Simulation summary

At the HSE06@PBE level, SrCaH4 in Pmn21, No. 31 shows a computed VBM–CBM gap of 4.04 eV.
According to rev-vdW-DF2, WMo3Te8 in Pmm2 (-1.6% biaxial strain in the (010) plane) has a volume per atom of 24.8 Å³ per atom.
At the DFT (PBEsol) level, C15 ZrFe2 in Fd-3m, No. 227 shows a length of lattice vector a of 6.921 Å, a ρ_calc of 8.131 g/cm^3 and an average nearest-neighbor distance ⟨d_NN⟩ of 2.588 Å. Experimentally, ZrFe2 (Fd-3m) has a = 7.06 Å and a density of 7614 kg/m³ (C15 Laves, polycrystal, theoretical density from lattice constant, XRD).
At the rigid-ion Morse (force field) level, Zr2GeSiO8 in Pm, No. 6 shows a volume per atom of 10.8 Å³ per atom.
According to r2SCAN meta-GGA, NaBiTi2O6 (NBT) in R3, No. 146 (+1.6% axial strain in the [0001] direction) has a lowest zone-centre optic mode frequency (negative when imaginary) of 92.73 cm^-1, a ⟨ε_∞⟩ of 5.810, a long-wavelength index of refraction (isotropic average) of 2.410 and a linear birefringence (e-ray index minus o-ray index) of -0.226. In experiments on Na0.5Bi0.5TiO3 (alloy, R3c), the refractive index is 2.346 (film, at 2066 nm, ellipsometry).
According to MACE-MPA-0 (machine-learned potential), NaLiVO2 in Cm, No. 8 (+0.75% axial strain in the [010] direction) has a strain energy per atom of 0.251 meV atom⁻¹ and a uniaxial normal stress (compression negative) of 0.813 GPa.
At the MACE-MPA-0 (machine-learned potential) level, Ag3CuI4 in P-43m, No. 215 (biaxial ε_∥ = +1.6%, (110) plane) shows a strain energy per atom of 2.118 meV atom⁻¹ and a mean in-plane stress (negative in compression) of 0.619 GPa.
At the MACE-MPA-0 (machine-learned potential) level, NdIrAuSi3 in P-6m2, No. 187 shows a lowest zone-centre optic mode frequency (negative when imaginary) of -81.85 cm^-1.